Simulation summary

According to r²SCAN+rVV10, Au2 Tm1 (space group I4/mmm, No. 139) has a lattice constant a of 3.645 Å and a c lattice constant of 8.877 Å. Experiment gives it a = 3.648, c = 8.9 Å (MoSi2 type).

According to revPBE, L12 FeNi3 (space group Pm-3m) has a volume per atom of 11.4 Å³ per atom. When it is measured, the volume is 11.14 Å³/atom (diffraction).

At the HSEsol level, Br1 Cu1 Se3 (space group Pmna, No. 53) shows a computed VBM–CBM gap of 1.99 eV. In experiments on Br1 Cu1 Se3 (phase not stated), the optical gap is 2.0 eV (single crystal, 298 K, approximate value, spectral reflectance).

According to HSEsol, tungsten tetrachloride (WCl4) (space group C2/m, No. 12) has a lattice constant a of 12.368 Å, a b-axis lattice constant of 6.380 Å, a c lattice constant of 8.372 Å and a lattice angle β of 130.38 °. When it is measured, a = 11.782, b = 6.475, c = 8.062 Å (single crystal, single-crystal X-ray diffraction, on the paper's own axes).

According to PET-OMAD, Reuss's bound at 300 K, on a structure that the potential relaxed and DFT didn't, rock-salt MgS (space group Fm-3m) has a bulk modulus of 67 GPa. In the lab, it shows a bulk modulus of 78.9 GPa (powder, high-pressure equation of state).

According to vdW-DF3-opt2, pyrite-type manganese ditelluride has a formation energy per atom of -0.13 eV per atom. As measured, MnTe2 (Pa-3) has a formation enthalpy of -124.7 kJ/mol, or -0.4308 eV/atom (powder, 298 K, EMF with liquid electrolyte).

At the BEEF-vdW level, rutile cobalt difluoride shows an elastic constant C33 of 167 GPa, an elastic constant C44 of 33.1 GPa and an elastic constant C66 of 73.1 GPa.

At the B3LYP level, Cu2 O5 S2 Sc2 Sr3 (space group I4/mmm, No. 139) shows a computed VBM–CBM gap of 3.21 eV. As measured, it has a band gap of 3.11 eV (powder, diffuse reflectance).

According to DFT-r2SCAN, Mo3 O8 Zn2 (space group P6_3mc, No. 186) has a formation energy per atom of -2.00 eV per atom.

At the DFT (LDA) level, m-lanthanum vanadate (remark: without LO-TO splitting) shows a maximum zone-center phonon frequency (no LO-TO splitting) of 902 cm⁻¹. As measured, it has a highest zone-centre phonon of 882 cm⁻¹ (single crystal, polarized Raman).

At the r²SCAN+D3 level, marcasite-type iron diselenide shows a Fe spin magnetic moment ms of 0.00 Bohr magnetons.

According to PBE0, Cl1 O3 Pb1 V1 (space group Pnma, No. 62) has a volume per atom of 17.0 Å³ per atom.

At the LAK level, FeSO4 (space group Pnma) (remark: in its own antiferromagnetic order) shows a net magnetic moment μ of 0.00 μB/atom.

According to revPBE+D3, BaEr2CuO5 (space group Pnma) has a volume per atom of 13.4 Å³ per atom. In experiments on it, the volume is 13.53 Å³/atom (diffraction).

At the r²SCAN+D3 level, L12 ScPt3 shows a formation energy per atom of -1.14 eV per atom. Experiment gives it a formation enthalpy of -380 kJ/mol.

According to revTPSS, alpha-Fe2O3 (space group R-3c) has a bulk modulus of 187 GPa. Experimentally, it has a bulk modulus of 227 GPa.

According to r²SCAN with its own U and V, ilmenite-type cobalt metatitanate (at the r2SCAN+U geometry) has a Co spin magnetic moment ms of 2.65 Bohr magnetons. As measured, CoTiO3 (R-3) has an ordered moment of 3.08 μB (for Co, at 1.5 K, by neutron diffraction, on a powder).

According to PBE+D3, Fe2Ge3 (space group P-4c2) has a net magnetic moment μ of 0.00 μB/atom.

At the SCAN level, Pb3 Y5 (space group P6_3/mcm, No. 193) shows a lattice constant a of 8.999 Å and a c lattice constant of 6.644 Å.

According to rVV10, sillenite Bi12TiO20 has a computed VBM–CBM gap of 2.16 eV. In experiments on it, the optical gap is 2.9 eV (sillenite, approximate absorption edge).

At the DFT-r2SCAN level, NaCl-type lanthanum monotelluride shows a volume per atom of 34.2 Å³ per atom. As measured, it has a volume of 32.91 Å³/atom (diffraction).

According to vdW-DF3-opt2, CaF2 (space group Fm-3m) has a TO phonon wavenumber at the Brillouin zone centre of 255 cm⁻¹. In experiments on it, the zone-centre TO phonon is 272 cm⁻¹ (fluorite, 100 K).

According to DFT-r2SCAN, Ba4 Na1 O12 Sb3 (space group Im-3m, No. 229) has a lattice constant a of 8.300 Å. When Ba4 Na1 O12 Sb3 (Im-3m) is measured, a = 8.221 Å (cubic).

According to revTPSS, titanite-type CaSi2O5 (space group C2/c, No. 15) has a lattice constant a of 6.375 Å, a b-axis lattice constant of 8.423 Å, a c lattice constant of 6.585 Å and a lattice angle β of 113.34 °. In experiments on it, a = 6.342 Å (single crystal, single-crystal X-ray diffraction at room pressure, on the paper's own axes).